Bi2O2Se (I4/mmm), +3.6% biaxial strain in the (110) plane by DFT (PBEsol) => mean atomic volume 19.2 Å3/atom; vs expt.: unstrained Bi2O2Se (I4/mmm): volume 18.49 Å³/atom (diffraction)
Nb3Si (Pm-3m) by DFT (PBE) => mean atomic volume 16.8 Å3/atom; vs expt.: volume 18.79 Å³/atom (diffraction)
Ag3Ta (Pm-3m, #221) by DFT-LDA => mean atomic volume 16.6 Å3/atom
Li16EuAl12 (I-43m) by PBE+U => mean atomic volume 18.2 Å3/atom
niobium indium carbide MAX phase (P63/mmc, #194) by DFT (PBE) => mean atomic volume 16.0 Å3/atom
TaSiC2 (P3m1, #156), ε_biax = +0.5% in the (10-10) plane by DFT (PBE) => mean atomic volume 12.5 Å3/atom
ordered NbAs0.125P0.875 (C2, #5) by PET-MAD-S 1.6 (machine-learned potential) => mean atomic volume 16.2 Å3/atom
fcc elemental magnesium by DFT (PBEsol) => mean atomic volume 22.7 Å3/atom; vs expt.: Mg (P63/mmc): volume 23.79 Å³/atom (diffraction)